Computed values

crystal & symmetry & system & method & remark & result & lab value \\
\hline
cubic Laves phase ZrCo$_2$ & - & - & r2SCAN meta-GGA & - & mass per unit volume 8.680 g/cm^3; average nearest-neighbour interatomic distance 2.557 Å; lattice parameter a 6.840 Å; avg. NN distance at the Co site (6 neighbors) 2.418 Å & density 8.46 g/cm³, a = 6.95 Å (C15) \\
tungsten disulfide & P6$_3$/mmc, No. 194 & +1.5% (0001) biaxial strain & PBE+D3(BJ) & - & low-frequency dielectric constant 11.8 & - \\
bismuth & P6$_3$/mmc, No. 194 & - & r²SCAN+D3(BJ) & doubtful: it includes the strain energy of another functional's geometry & ΔE relative to Pmma 154.8 meV atom⁻¹ & - \\
Sc$_3$InAl$_2$N$_6$ & P4mm, No. 99 & - & DFT (PBE) & without LO-TO splitting & highest-frequency Γ mode without LO–TO splitting 786 cm^-1 & - \\
WRu$_{11}$ & R32, No. 155 & - & PET-MAD-S 1.6 (machine-learned potential) & - & frequency of the lowest Γ-point optical mode (negative values denote imaginary frequencies) 105.0 cm^-1 & - \\
ordered Ta$_{0.5}$Nb$_{0.5}$P & Pmm2, No. 25 & - & r2SCAN meta-GGA & - & lattice parameter a 3.330 Å; b 3.330 Å; c 11.43 Å; mass per unit volume 8.802 g/cm^3; average nearest-neighbour interatomic distance 2.531 Å; shortest center-to-vertex distance in the Nb coordination polyhedron 2.535 Å & - \\
scandium chloride & - & ultrathin sheet & PW91 & - & E$_{vac}$ − E$_{VBM}$ 8.03 eV & - \\
Fe$_2$Pt$_3$Pd$_3$ & P$\bar{4}$m2, No. 115 & - & PET-OMat-S (machine-learned potential) & - & elastic stiffness c44 101.6 GPa; Hill-averaged Poisson ratio 0.317; longitudinal sound speed in the polycrystalline material 4.336 km s⁻¹; transverse acoustic velocity v$_T$ in polycrystalline form 2.246 km s⁻¹; elastic Debye temperature θ$_D$ 305.0 K & - \\
Ba$_2$SrZr$_3$O$_9$ & Pmm2, No. 25 & - & DFT (PBE) & - & E$_{form}$ -3.29 eV/atom & - \\
ordered Sn$_{0.25}$Ge$_{0.375}$Si$_{0.375}$ & Cm, No. 8 & - & PET-OMat-S (machine-learned potential) & - & frequency of the lowest Γ-point optical mode (negative values denote imaginary frequencies) 44.05 cm^-1 & - \\
Pb$_3$C$_2$Ge & I$\bar{4}$m2, No. 119 & - & DFT (PBEsol) & doubtful: it includes the strain energy of another functional's geometry & E$_{form}$ 1.19 eV/atom & - \\
TaNb3P4 & P1 & Cm order & DFT (PBE) & - & total energy with respect to the C2-ordered phase -0.128 meV atom⁻¹ & - \\
Pb$_2$Zr$_2$N$_3$I$_3$ & Pmm2, No. 25 & - & r2SCAN meta-GGA & - & DOS near E$_F$ (about ±0.2 eV) 0.376 states/eV per atom & - \\
CdSnO3 & Cm & - & HSE06@PBE & - & calculated E$_{gap}$ 1.65 eV & CdSnO3 (Pnma): optical gap 3.0 eV (at an unstated temperature) \\
In$_3$Al$_2$GaP$_3$As$_3$ & Cm, No. 8 & - & PET-MAD-S 1.6 (machine-learned potential) & - & volume per atom 24.3 Å3/atom & - \\
Hg$_4$Cr$_2$As$_3$I$_3$ & Pm, No. 6 & - & PET-OMat-S (machine-learned potential) & - & E$_{form}$ -0.01 eV/atom & - \\